{"compound": "CoCrO4", "system": "ultrathin sheet", "method": "GGA-PBEsol", "remark": "doubtful", "net magnetic moment μ [Bohr magnetons per atom]": 0.17}
{"compound": "tetragonal BaTiO3", "space_group": "P4mm", "system": "-3.6% equibiaxial strain in (001)", "method": "GGA-PBE", "remark": "without LO-TO splitting", "highest-frequency Γ mode without LO–TO splitting [cm-1]": 684, "experimental value": "unstrained BaTiO3 (P4mm): highest zone-centre phonon = 515 cm⁻¹ (single crystal, Raman)"}
{"compound": "cubic CsO4Cl", "method": "PBE+D3(BJ)", "remark": "without LO-TO splitting", "highest-frequency Γ mode without LO–TO splitting [cm-1]": 1047}
{"compound": "Mg2PCl", "space_group": "R3m", "method": "GGA-PBEsol", "remark": "doubtful: it includes the strain energy of another functional's geometry", "heat of formation [eV per atom]": -0.84}